When ordered ZnTe$_{0.25}$S$_{0.75}$ in Pmn2$_{1}$, no. 31 is calculated with r2SCAN+rVV10, the crystal density is 4.73 g/cc, the decomposition energy (negative if stable) is 35 meV per atom and the E$_{coh}$ per atom is 3.14 eV atom⁻¹.
When Cu24Al7Pb in Imm2 is calculated with LDA, the V/N is 11.9 Å³/atom.
We ran r²SCAN on Ti$_{5}$N$_{2}$(112) in C2/c, no. 15 and found that its work function φ is 4.07 eV.
When the $\mathrm{H_{i}}$ defect in Cu$_{2}$SiTe$_{2}$Se in Cmc2$_{1}$, no. 36 is calculated with the study of a defect (r2SCAN, against HSE06's band edges), the ΔH$_{f}$ of the defect at E$_{F}$ = E$_{VBM}$ + E$_{g}$/2 in its most favorable growth limit is 1.16 eV.
We ran r2SCAN+rVV10, against HSE06's band edges on the $\mathrm{Zn_{Ga}}$ defect in Ga$_{3}$AsTe$_{2}$Se in Cm, no. 8 and found that its depth of the defect's deepest level from the nearer band edge is 0.36 eV and its acceptor transition level of the dopant relative to the valence-band maximum is 0.36 eV.
We ran r²SCAN on Cr$_{3}$B$_{2}$(211) in P4/mbm, no. 127 and found that its E$_{surf}$ is 2.98 J m-2.
We ran r²SCAN on BaPr2PdO5 in P4/mbm and found that its formation energy per atom is -2.83 eV atom⁻¹.
When nickel metavanadate in C2/c, no. 15 is calculated with r2SCAN+U (remark: the magnetic order is undecided), the largest atom-resolved magnetic moment is 1.70 μB, the magnetization is 0.20 T and the energy of the lowest non-ferromagnetic order relative to the ferromagnetic state is 0.0 meV per magnetic atom.
We ran r²SCAN on M-erbium tantalate and found that its formation energy per atom is -3.59 eV atom⁻¹.
When zinc cyanamide(110) in I$\bar{4}$2d, no. 122 is calculated with r²SCAN, the ΔE$_{ads}$ of undissociated H$_{2}$ at the r²SCAN level is -0.11 eV.
We ran r2SCAN+rVV10 on TmAgTe2 in P3m1 (remark: 4f moments left out) and found that its net magnetic moment μ is 0.00 μB per atom.
We ran r²SCAN on Ca$_{4}$OsN$_{4}$(221) in P$\bar{1}$, no. 2 and found that its work function φ is 2.60 eV.
We ran r2SCAN, averaged at 300 K, over all directions on NaScP2S6 in P-31c and found that its direction-averaged hole mass is 2.29 m_0.
We ran r2SCAN+rVV10 on BiScS$_{2}$(11$\bar{3}$) in P2$_{1}$/m, no. 11 and found that its E$_{surf}$ is 0.56 J m-2.
When TiSn$_{2}$O$_{6}$ in P4$_{2}$/mnm, no. 136 is calculated with r²SCAN, the sulfidation energy with H$_{2}$S is -0.15 eV per H₂S.
We ran r2SCAN+rVV10 on Bi$_{7}$Ge$_{8}$NbTe$_{20}$ in Cm, no. 8 and found that its crystal density is 7.01 g/cc, its decomposition energy (negative if stable) is 73 meV per atom and its E$_{coh}$ per atom is 3.13 eV atom⁻¹.
We ran r²SCAN on TaPd$_{5}$Au$_{2}$ in I4/mmm, no. 139 and found that its net magnetic moment μ is 0.00 μB per atom.
When Mg$_{3}$MnTe$_{4}$(100) in P$\bar{4}$m2, no. 115 is calculated with r2SCAN+rVV10, the E$_{surf}$ is 0.48 J m-2.
We ran r²SCAN on Nd$_{2}$GeO$_{5}$ in P2$_{1}$/c, no. 14 and found that its V/N is 14.5 Å³/atom.
We ran r²SCAN on the neutral $\mathrm{V_{Pd}}$ defect in Sc$_{4}$PdPt$_{2}$ in R$\bar{3}$m, no. 166 (palladium chemical potential at its upper limit) and found that its E$_{form}$ is 1.92 eV.
We ran r2SCAN+rVV10 on ordered GaSe$_{0.75}$S$_{0.25}$ in P6$_{3}$mc, no. 186 and found that its V/N is 23.8 Å³/atom.
We ran a hybrid's calculation of manganese's light (HSE06 ΔSCF on r2SCAN+U's structure, scaled to measurement) on Ba3Zn6Si4TeO20 in C2/m and found that its emission energy E$_{em}$ of Mn²⁺ is 1.425 eV.
When LiHgI$_{3}$ in Cmc2$_{1}$, no. 36 is calculated with HSE06+D3, the net magnetic moment μ is 0.00 μB per atom.
When LaNiCuSn$_{2}$(112) in P4/nmm, no. 129 is calculated with RPBE, the energy of hydrogen adsorption with the revised Perdew–Burke–Ernzerhof (RPBE) functional is -0.454 eV, the DFT-RPBE CO adsorption energy is -1.36 eV and the DFT-RPBE adsorption energy of atomic hydrogen minus that of CO is 0.91 eV.
We ran r²SCAN on RuCuBe$_{2}$(110) in P4/mmm, no. 123 and found that its E$_{surf}$ is 2.80 J m-2.
When CuInSnSe$_{4}$ in I$\bar{4}$, no. 82 is calculated with HSE06+D3, the theoretical minimum direct band gap is 1.34 eV, the theoretical band gap in the presence of spin-orbit coupling is 1.23 eV, the crystal density is 5.73 g/cc and the decomposition energy (negative if stable) is 24 meV per atom. Experiment gives CuInSnSe4 (tetragonal) a band gap of 0.71 eV and a density of 5.7 g/cm³ (experimental).
We ran r²SCAN on ThZr$_{2}$Co$_{9}$ in R$\bar{3}$m, no. 166 and found that its V/N is 14.0 Å³/atom.
We ran HSE06 on Mg$_{2}$ZnS$_{3}$ in Cmc2$_{1}$, no. 36 and found that its theoretical minimum direct band gap is 4.19 eV.
When L21 Ru$_{2}$MnSi is calculated with r²SCAN, the shear modulus G is 144 GPa and the tensile modulus is 364 GPa.
We ran the Wannier-Mott model (on r2SCAN's masses and permittivity) on Ge2SeS in P21/m (remark: by the Wannier-Mott model) and found that its theoretical E$_{b}$ of the optical-gap exciton is 0.02 eV.
When ditungsten boride(001) in I4/mcm, no. 140 is calculated with RPBE, the E$_{surf}$ is 2.82 J m-2.
When ordered Mg$_{0.2}$Hg$_{0.8}$Te in I$\bar{4}$, no. 82 is calculated with HSE06, the V/N is 35.0 Å³/atom.